Simulation summary

At the revPBE+D3(BJ) level, hcp Cd shows a density of states within about 0.2 eV of the Fermi level of 0.218 states/eV per atom and a mean Fermi velocity of 14.34 10⁵ m/s. In experiments on ZnS (P63mc), the band gap is 3.91 eV (2H, 2 K, gap at Gamma). At the DFT (LDA) level, wurtzite ZnS in P63mc (started as wurtzite) shows a calculated smallest direct gap of 2.229 eV. At the rSCAN level, NbRu in P4/mmm (P = 3 GPa) shows a density of states within about 0.2 eV of the Fermi level of 1.104 states/eV per atom and a mean Fermi velocity of 4.867 10⁵ m/s. Experimentally, CdS (P63mc) at ambient pressure has a volume of 25.12 Å³/atom (diffraction). According to DFT-PBE, greenockite (CdS) (P = 2 GPa) has a volume of 25.2 Å³/atom.